Simulation summary

Q: What does HSE give for BiNiO6V (Cc, #9)?
A: The maximum site-projected spin moment is 0.993 μ_B.

Task: estimate the GGA-PBEsol result for MnPdTi2O6 (R3).
Answer: maximum site-projected spin moment 4.004 μ_B

Q: What does r²SCAN give for SrCo4BiO7 (Cmc21)?
A: The maximum site-projected spin moment is 2.590 μ_B.

Task: estimate the HSE result for α-sodium manganese(III) oxide (C2/m) (remark: not the ground state; doubtful: differences from other cells or methods may come from unequal k-meshes, smearings or other settings).
Answer: maximum site-projected spin moment 3.328 μ_B
In the lab, NaMnO2 (C2/m) shows an ordered moment of 2.92 μB (for Mn, neutron powder diffraction).

Q: What does GGA-PBEsol give for VTaNbO$_{6}$ (C2/m) (remark: doubtful)?
A: The maximum site-projected spin moment is 1.438 μ_B.

Task: estimate the GGA-PBEsol result for RuMoWTiO$_{8}$ (Pm) (remark: doubtful).
Answer: maximum site-projected spin moment 0.251 μ_B

Q: What does PBE+U give for Ba$_{2}$Mn$_{6}$O$_{13}$ (C2/m)?
A: The maximum site-projected spin moment is 3.530 μ_B.

Task: estimate the GGA-PBE result for La$_{2}$Ni$_{5}$Si$_{4}$ (Fmmm).
Answer: maximum site-projected spin moment 0.000 μ_B

Task: estimate the r²SCAN result for NaHg$_{2}$NiF$_{7}$ (Imma).
Answer: maximum site-projected spin moment 1.770 μ_B

Task: estimate the GGA-PBE result for a freestanding sheet of Cr$_{2}$F$_{3}$Cl$_{3}$.
Answer: maximum site-projected spin moment 3.041 μ_B

Q: What does rSCAN give for Mn$_{2}$P$_{2}$S$_{3}$Se$_{3}$ (Cm)?
A: The maximum site-projected spin moment is 4.246 μ_B.
Experiment gives MnPS1.5Se1.5 (alloy, layered rhombohedral, MnPSe3 type, R-3) an ordered moment of 4.37 μB (for Mn, 15 K, neutron magnetic PDF).

Q: What does PBE+U give for LuCo2F8 (I-42m)?
A: The maximum site-projected spin moment is 3.060 μ_B.

Q: What does DFT-LDA give for MnTiO$_{4}$ (Cmmm) (ε$_{biax}$ = +0.8% in the (100) plane)?
A: The maximum site-projected spin moment is 2.478 μ_B, the ΔE vs. the undeformed cell is 2.114 meV atom⁻¹ and the average in-plane normal stress (+ tensile, − compressive) is 4.885 GPa.

Task: estimate the PBE+U result for Na2Li4Cr2O7 (C2).
Answer: maximum site-projected spin moment 2.180 μ_B

Q: What does GGA-PBE give for YFe$_{2}$ZnP$_{3}$ (Cmcm)?
A: The maximum site-projected spin moment is 2.250 μ_B.

Q: What does PBE+U give for RbNa$_{2}$MnO$_{3}$ (Pnma)?
A: The maximum site-projected spin moment is 3.900 μ_B.

Q: What does r²SCAN give for NaNiSbO$_{4}$ (Imma)?
A: The maximum site-projected spin moment is 1.670 μ_B.

Task: estimate the GGA-PBE result for Ti$_{11}$VO$_{24}$ (Pmm2).
Answer: maximum site-projected spin moment 0.618 μ_B

Q: What does GGA-PBE give for half-Heusler CePdBi?
A: The maximum site-projected spin moment is 0.907 μ_B.

Task: estimate the r²SCAN result for MnCrF5 (C2/c).
Answer: maximum site-projected spin moment 4.610 μ_B

Task: estimate the PBE+U result for Li$_{3}$MnNi$_{4}$O$_{8}$ (C2/m).
Answer: maximum site-projected spin moment 3.120 μ_B

Task: estimate the GGA-PBE result for MnSe (manganese monoselenide) (I$\bar{4}$m2).
Answer: maximum site-projected spin moment 4.016 μ_B

Task: estimate the HSE result for PtSe2Te2V (Pm, #6).
Answer: maximum site-projected spin moment 1.442 μ_B

Task: estimate the GGA-PBE result for NiCO3 (R-3c) (+0.5% biaxial strain in the (0001) plane).
Answer: maximum site-projected spin moment 1.586 μ_B, ΔE vs. the undeformed cell 0.283 meV atom⁻¹ and average in-plane normal stress (+ tensile, − compressive) 1.435 GPa
In the lab, NiCO3 (R-3c) shows an ordered moment of 1.9 μB (for Ni, at 4.5 K, by neutron diffraction, on a powder).

Q: What does GGA-PBE give for Ti3CrZn2C (Fd-3m)?
A: The maximum site-projected spin moment is 2.680 μ_B.

Task: estimate the r²SCAN result for Rb$_{3}$Co$_{2}$Nb$_{3}$O$_{12}$ (P$\bar{6}$2m).
Answer: maximum site-projected spin moment 2.790 μ_B

Q: What does r²SCAN give for VSbO2F2 (C2/c)?
A: The maximum site-projected spin moment is 1.860 μ_B.

Task: estimate the HSE03 result for FeOCl (iron(III) oxychloride) (P2/c) (-0.5% axial strain in the [100] direction).
Answer: maximum site-projected spin moment 3.878 μ_B

Task: estimate the PBE+U result for K$_{2}$EuIn$_{7}$ (Cmcm).
Answer: maximum site-projected spin moment 6.760 μ_B

Q: What does PBE+U give for CsYV$_{2}$O$_{7}$ (Pmc2$_{1}$)?
A: The maximum site-projected spin moment is 0.000 μ_B.

Task: estimate the PBE+U result for V$_{3}$SiO$_{8}$ (I222).
Answer: maximum site-projected spin moment 1.170 μ_B

Task: estimate the GGA-PBEsol result for SbFeO$_{3}$ (R3c) (+1.5% shear, axes [11$\bar{2}$0] and [0001]).
Answer: maximum site-projected spin moment 3.442 μ_B, ΔE vs. the undeformed cell 0.128 meV atom⁻¹ and τ 0.238 GPa